DFT results

HgZn2S2Te (P3m1) | DFT-r2SCAN (remark: doubtful: it includes the strain energy of another functional's geometry) | ΔE_f -0.6 eV atom⁻¹
ordered YSe₀.₂₅S₀.₇₅ (Pm3̄m) | DFT (LDA) | ΔE_f -2.2 eV atom⁻¹
LaRuSi (lanthanum ruthenium silicide) (P4/nmm) | DFT-r2SCAN | ΔE_f -0.9 eV atom⁻¹
sudburyite (PdSb) (P63/mmc) | PET-OMat-S (machine-learned potential) | ΔE_f -0.4 eV atom⁻¹
Ga₂AlPSb₂ (I4̄m2) | PET-OMat-S (machine-learned potential) | ΔE_f -0.2 eV atom⁻¹
TaRuRhAl (P4mm) | rev-vdW-DF2 | ΔE_f -0.7 eV atom⁻¹
TiSiC2 (P-4m2) | DFT-r2SCAN (remark: doubtful: it includes the strain energy of another functional's geometry) | ΔE_f -0.2 eV atom⁻¹
ZrHfNb₂N₄ (zirconium hafnium niobium nitride) (P6̄m2) | DFT (LDA) (remark: doubtful: it includes the strain energy of another functional's geometry) | ΔE_f -1.8 eV atom⁻¹
TaP (P-6m2) | DFT-r2SCAN | ΔE_f -1.0 eV atom⁻¹
TiMoN (titanium molybdenum nitride) (I4̄m2) | PET-OMAD-S (machine-learned potential) | ΔE_f -1.0 eV atom⁻¹
Hf₂TiZrN₄ (hafnium titanium zirconium nitride) (I4̄m2) | DFT-PBEsol | ΔE_f -1.9 eV atom⁻¹
Ca4S3O (Pm-3m) | r²SCAN+D3(BJ) (remark: doubtful: it includes the strain energy of another functional's geometry) | ΔE_f -2.5 eV atom⁻¹
In2PAs (P-4m2) | DFT (LDA) | ΔE_f -0.2 eV atom⁻¹
L12 PdAu3 (Pm-3m) | PET-OMAD-S (machine-learned potential) | ΔE_f -0.1 eV atom⁻¹; vs lab value: PdAu3 (alloy, Fm-3m): formation enthalpy = -32 kJ/mol (298 K, direct reaction calorimetry)
Hf₂TaC₂N (P3m1) | DFT-PBE | ΔE_f -1.1 eV atom⁻¹
LiMg₂P₂ (lithium magnesium phosphide) (I4/mmm) | DFT-PBEsol | ΔE_f -0.4 eV atom⁻¹